Computed values

trigonal TiCuInCl<sub>6</sub> (space group P312, No. 149) | HSE | computed minimum direct energy gap: 1.114 eV
triclinic C<sub>16</sub>H<sub>12</sub>N<sub>8</sub>Te<sub>2</sub> (space group P-1, No. 2) | HSE06+D3(BJ) | computed minimum direct energy gap: 2.747 eV
rhombohedral Cu<sub>2</sub>Co<sub>3</sub> (space group R-3m, No. 166) | MACE-MPA-0 (machine-learned potential) | compression modulus: 164 GPa
monoclinic Cu<sub>2</sub>AgRu (space group P2/m, No. 10) | MACE-MPA-0 (machine-learned potential) | wavenumber of the lowest-lying optical phonon at the Brillouin zone centre (negative if imaginary): 53.70 cm^-1
ZnMoF6 (space group I4/mmm) | LDA | average DOS within approximately ±0.4 eV of the Fermi level: 0.514 states/eV per atom | near-E<sub>F</sub> spin polarization: 99.88 % | largest on-site spin moment: 1.623 μ_B
monoclinic C<sub>14</sub>H<sub>24</sub>Ge<sub>2</sub> (space group C2/m, No. 12), at 2 GPa | HSE06+D3 | cell volume per atom: 8.8 A^3/atom
HP2-silicon(IV) sulfide | M11 | computed bandgap: 8.46 eV
rhombohedral Al<sub>6</sub>BAs<sub>7</sub> (space group R3m, No. 160) | r²SCAN | volumetric mass density: 3.820 g/cm³ | average nearest-neighbor distance: 2.374 angstrom | cell parameter a: 3.936 angstrom | lattice constant c: 67.78 angstrom | average distance from the As site to its first coordination shell: 2.413 angstrom
orthorhombic Pt<sub>4</sub>TiZr<sub>2</sub>Si<sub>4</sub> (space group Immm, No. 71), +1.2% uniaxial strain along [010] | r2SCAN+SOC | average DOS within approximately ±0.4 eV of the Fermi level: 0.347 states/eV per atom
rhombohedral Sn<sub>2</sub>PbZnO<sub>6</sub> (space group R3, No. 146) | HSE06@PBE | computed minimum direct energy gap: 3.335 eV
CClF3 (space group Cmc21) | HSE06+D3 | first-shell F bond distance (max.): 1.334 angstrom
orthorhombic Mn<sub>2</sub>ScB<sub>6</sub> (space group Immm, No. 71), spins alternating (010) planes | LDA (remark: doubtful: it includes the strain energy of another functional's geometry) | energy difference ΔE with respect to the ferromagnetically initialised state: 20.04 meV per Mn atom
monoclinic Pb<sub>2</sub>SiGe<sub>2</sub> (space group Cm, No. 8), -2% uniaxial strain along [100] | PET-MAD-S 1.6 (machine-learned potential) | strain energy: 2.613 meV atom⁻¹ | uniaxial normal stress (compression negative): -1.453 GPa
TaPt2Se3Te3 (space group Cm) | r2SCAN+D3(BJ) | average DOS within approximately ±0.2 eV of the Fermi level: 0.457 states/eV per atom
orthorhombic CrZrSi<sub>4</sub>C<sub>6</sub> (space group Pmm2, No. 25) | MACE-MPA-0 (machine-learned potential) | formation energy per atom: -0.06 eV per atom
orthorhombic cobalt digermanide (space group Cmce, No. 64) | r²SCAN | formation energy per atom: -0.02 eV per atom
trigonal Cs<sub>6</sub>OSe<sub>2</sub> (space group P-3m1, No. 164), at 0.5 GPa | HSE | computed bandgap: 2.85 eV
Zr2RuGe2 (space group P4/mbm) | PET-OMat-S (machine-learned potential) (remark: without LO-TO splitting) | ω<sub>max</sub>(Γ): 274 cm^-1
monoclinic In<sub>2</sub>Sn<sub>2</sub>Ag<sub>3</sub>Cu<sub>3</sub> (space group Pm, No. 6) | PET-OMat-S (machine-learned potential) | cell volume per atom: 19.3 A^3/atom
Mn2Fe3Zn4 (space group P-3m1), at 12 GPa | PET-OMat-S (machine-learned potential) | cell volume per atom: 11.4 A^3/atom
tetragonal Ag<sub>5</sub>Ca<sub>4</sub>Sr (space group P4/mmm, No. 123) | BLYP (remark: doubtful: it includes the strain energy of another functional's geometry) | formation energy per atom: -0.45 eV per atom
orthorhombic Ni<sub>4</sub>PtCoPd<sub>6</sub> (space group Amm2, No. 38) | PET-OMat-S (machine-learned potential) (remark: without LO-TO splitting) | ω<sub>max</sub>(Γ): 254 cm^-1
orthorhombic elemental chlorine (space group Cmce, No. 64) | PET-OMat-S+D3(BJ) (machine-learned potential) (remark: without LO-TO splitting) | ω<sub>max</sub>(Γ): 475 cm^-1 [measured: highest zone-centre phonon 539 cm⁻¹ (Raman spectroscopy)]
monoclinic Sc<sub>4</sub>SbTe<sub>4</sub> (space group C2/m, No. 12), +2% uniaxial strain along [001] | r²SCAN | average DOS within approximately ±0.2 eV of the Fermi level: 0.330 states/eV per atom | strain energy: 2.125 meV atom⁻¹ | uniaxial normal stress (compression negative): 1.202 GPa
ZrTeSe4 (space group C2/m) | evGW0@r2SCAN | computed minimum direct energy gap: 1.072 eV
cubic In<sub>2</sub>Ca<sub>6</sub>O (space group Fm-3m, No. 225), +1% biaxial strain in the (110) plane | SevenNet-0 (machine-learned potential) | strain energy: 1.044 meV atom⁻¹ | mean biaxial stress (tension positive): 0.580 GPa
rhombohedral aluminium antimonide (space group R-3m, No. 166), at 6 GPa | PET-OMAD-S (machine-learned potential) | cell volume per atom: 20.5 A^3/atom [measured: AlSb (F-43m) at ambient pressure: volume 28.86 Å³/atom (diffraction)]
hexagonal SnMn<sub>4</sub>C<sub>2</sub>As (space group P-6m2, No. 187) | PBEsol+DMFT (remark: not the ground state) | largest long-lived d-shell local moment in the paramagnetic state: 1.407 μ_B | maximum short-time (τ = 0) d-shell moment: 2.303 μ_B | ratio of the quasiparticle effective mass to the band mass: 2.948
orthorhombic V<sub>5</sub>Ge (space group Cmmm, No. 65), +0.75% biaxial strain in the (100) plane | r²SCAN | cell volume per atom: 13.4 A^3/atom
HfNi4Hg (space group F-43m) | GGA-PBEsol (remark: without LO-TO splitting) | ω<sub>max</sub>(Γ): 364 cm^-1
PdAuCu2In8 (space group I4/mmm) | GGA-PBEsol | cell volume per atom: 21.4 A^3/atom
orthorhombic Cu<sub>2</sub>RbCsSSe (space group Amm2, No. 38) | GGA-PBEsol | formation energy per atom: -0.71 eV per atom